{"compound": "LaNbO4", "space_group": "#141", "method": "a learned potential, Reuss's bound at 300 K, on a structure that the potential relaxed and DFT didn't", "Reuss bulk modulus at 300 K by a learned potential [GPa]": 117.5, "lab value": "LaNbO4 (C2/c): bulk modulus 111 GPa"}
{"compound": "H2Mn5O10", "space_group": "#8", "method": "PET-OMat, Reuss's bound at 300 K (on a structure that the potential relaxed and DFT didn't)", "Reuss bulk modulus at 300 K by a learned potential [GPa]": 127}
{"compound": "CaY2Te4", "space_group": "C2/m", "method": "a learned potential, Reuss's bound at 300 K, on a structure that the potential relaxed and DFT didn't", "Reuss bulk modulus at 300 K by a learned potential [GPa]": 29.1}
{"compound": "Hf14Sn", "space_group": "#148", "method": "a learned potential, Reuss's bound at 300 K, on a structure that the potential relaxed and DFT didn't", "Reuss bulk modulus at 300 K by a learned potential [GPa]": 105.9}
{"compound": "BNbNi", "space_group": "#62", "method": "a learned potential, Reuss's bound at 300 K, on a structure that the potential relaxed and DFT didn't", "Reuss bulk modulus at 300 K by a learned potential [GPa]": 257.4}
{"compound": "AlB2O6Sc", "space_group": "#148", "method": "PET-MAD, Reuss's bound at 300 K (on a structure that the potential relaxed and DFT didn't)", "Reuss bulk modulus at 300 K by a learned potential [GPa]": 179}
{"compound": "BMnO3", "space_group": "#15", "method": "a learned potential, Reuss's bound at 300 K, on a structure that the potential relaxed and DFT didn't", "Reuss bulk modulus at 300 K by a learned potential [GPa]": 156.1}
{"compound": "FMoO5Sb", "space_group": "#9", "method": "PET-OMAD, Reuss's bound at 300 K (on a structure that the potential relaxed and DFT didn't)", "Reuss bulk modulus at 300 K by a learned potential [GPa]": 74}
{"compound": "rock-salt BaSe", "method": "a learned potential, Reuss's bound at 300 K, on a structure that the potential relaxed and DFT didn't", "Reuss bulk modulus at 300 K by a learned potential [GPa]": 40.1, "lab value": "bulk modulus 36 GPa (NaCl type, mean cation polyhedral modulus, equals crystal's by symmetry)"}
{"compound": "Hf3Os5Sc4", "space_group": "#123", "method": "a learned potential, Reuss's bound at 300 K, on a structure that the potential relaxed and DFT didn't", "Reuss bulk modulus at 300 K by a learned potential [GPa]": 125.6}
{"compound": "3R-CrCuO2", "method": "PET-OMat, Reuss's bound at 300 K (on a structure that the potential relaxed and DFT didn't)", "Reuss bulk modulus at 300 K by a learned potential [GPa]": 135, "lab value": "bulk modulus 156.7 GPa (powder, high-pressure X-ray diffraction)"}